Simulation summary

PBEsol gives Cd substituting for In (next to 1 As and 3 P) in In3GaP3As [Pmm2] (8.33% Cd) a calculated widest gap near the Fermi level of 0.387 eV and a calculated gap between filled and empty levels of 0.000 eV. PBE gives Mg2CdZnO4 [P4mm] a calculated widest gap near the Fermi level of 0.445 eV and a calculated gap between filled and empty levels of 0.445 eV. HSE06 gives delafossite AlCuO2 [R-3m, No. 166] a calculated widest gap near the Fermi level of 3.555 eV and a calculated gap between filled and empty levels of 3.555 eV. r²SCAN+D3(BJ) gives a Ge atom occupying a Ga lattice site (Ge_Ga) (site 2 of 2) in γ-GaSe (1-in-14 replacement) a calculated widest gap near the Fermi level of 0.745 eV and a calculated gap between filled and empty levels of 0.000 eV. In the lab, undoped GaSe (R3m) shows a band gap of 2.0 eV.